Simulation summary

1. cubic cesium hexachlorotitanate (space group Fm-3m, No. 225): GGA-PBE bulk modulus B0 9 GPa
2. trigonal GeSi (space group P-3m1, No. 164): MACE-MPA-0 (machine-learned potential) bulk modulus B0 78 GPa
3. hexagonal HgMgTe2 (space group P63mc, No. 186): MACE-MPA-0 (machine-learned potential) bulk modulus B0 34 GPa
4. cubic GePb (space group F-43m, No. 216): GGA-PBEsol bulk modulus B0 43 GPa
5. hexagonal tungsten diselenide (space group P63/mmc, No. 194), with the lattice vectors of WS2: optB88-vdW bulk modulus B0 113 GPa [lab value: unstrained WSe2 (P63/mmc): bulk modulus 72 GPa]
6. rock-salt scandium nitride (space group Fm-3m, No. 225): PET-OMAD-S (machine-learned potential) bulk modulus B0 192 GPa [lab value: bulk modulus 221 GPa (powder, synchrotron XRD in a diamond anvil cell to 53.9 GPa)]
7. trigonal COSrZr (space group P3m1, No. 156): MACE-MPA-0 (machine-learned potential) bulk modulus B0 94 GPa
8. monoclinic GeIrNi3Si3 (space group Pm, No. 6): PET-OMat-S (machine-learned potential) bulk modulus B0 167 GPa